{"compound": "InCuBa2S4", "space_group": "Pna21", "method": "DFT (r2SCAN)", "density [g/cm³]": 4.67, "energy above competing phases [meV/atom]": 18, "cohesive energy [eV/atom]": 4.31}
{"compound": "Cu3Ga5P2Se6", "space_group": "I-43m", "system": "(110) surface", "method": "r²SCAN+rVV10", "surface energy [J/m²]": 0.7}
{"compound": "Nb2B3S", "space_group": "P-3m1", "method": "DFT (r2SCAN)", "density [g/cm³]": 5.85, "energy above competing phases [meV/atom]": 16, "cohesive energy [eV/atom]": 6.62, "states at Fermi level [per eV per atom]": 0.30}
{"compound": "CsCeC2N4", "space_group": "C2/c", "method": "DFT (r2SCAN)", "volume [Å³ per atom]": 20}
{"compound": "Nb2ZrN2 (10-10) surface", "space_group": "P63/mmc", "method": "DFT (r2SCAN)", "work function [eV]": 3.7}
{"compound": "MoLiN2", "space_group": "P63/mmc", "method": "DFT (r2SCAN)", "shear modulus [GPa]": 75, "Young's modulus [GPa]": 197}
{"compound": "sinoite (disilicon dinitride oxide)", "method": "DFT (r2SCAN)", "net moment [μB per atom]": 0.0}
{"compound": "lanthanum nickel manganite", "space_group": "R32", "method": "r²SCAN+U", "net moment [μB per atom]": 0.0, "measured": "La2NiMnO6 (P21/c): net moment = 0.495 μB/atom (roughly, at 5 K, from the saturation magnetisation, on a polycrystal)"}